First-principles data

At the r2SCAN+rVV10 level, the mercury indium gallium telluride HgInGaTe₄ (space group I4̄, tetragonal) shows an E_hull of 0.0 meV/atom, a cohesive energy Ec of 2.71 eV per atom, a mass density of 6.39 g/cm³ and a ΔEf with SOC of -0.367 eV per atom.
According to r2SCAN, the platinum copper silicide Pt₅Cu₂Si (space group Pbam, orthorhombic) has an absorption cross section per unit volume of a small sphere in water from 400 to 700 nm of 17 μm²/μm³ and an absorption cross section per unit volume of a small sphere in water from 700 to 1350 nm of 4.0 μm²/μm³.
According to r2SCAN, the Rh-Zn-In compound RhZnIn₂ (space group P6₃/mmc, hexagonal) has a computed bandgap energy of 0.0 eV.
At the r2SCAN level, HoSF (space group P4/nmm, tetragonal) shows an atomic volume of 16 Å3/atom. As measured, it has a volume of 16.11 Å³/atom (diffraction).
At the r2SCAN+U shifted to the HSE06 gap level, EuNiAtO₆ (space group P312, trigonal) shows a no(589 nm) of 3.76 and a RI at 589 nm (along c) of 3.91.
According to r2SCAN, the manganese nickel phosphide Mn₃Ni₂₀P₆ (space group Fm3̄m, cubic) (remark: metallic, and in good metals electrons carry most of the heat) has a bulk/shear modulus ratio of 2.78, a longitudinal speed of sound of 6.19 km/s, a transverse elastic wave velocity vt of 3.05 km/s, an average sound speed v_avg of 3.42 km/s, a θD of 454 K and a κL,min of 1.4 W/(m·K).
According to r2SCAN+rVV10, the sodium bismuth telluride NaBiTe₂ (space group R3̄m, rhombohedral) has an E_hull of 0.0 meV/atom, a cohesive energy Ec of 2.82 eV per atom, a mass density of 6.27 g/cm³ and a ΔEf with SOC of -0.580 eV per atom.
At the r2SCAN level, the hafnium aluminum silicide Hf₂AlSi (space group P2₁/m, monoclinic) shows a Hf 5d electron count per atom (filled states) of 3.2, a band center ε_5d − EF of occupied Hf states of -2.04 eV, an Al 3p electron count per atom (filled states) of 2.3, a band center ε_3p − EF of occupied Al states of -3.10 eV, a Si 3p electron count per atom (filled states) of 3.0 and a band center ε_3p − EF of occupied Si states of -3.51 eV.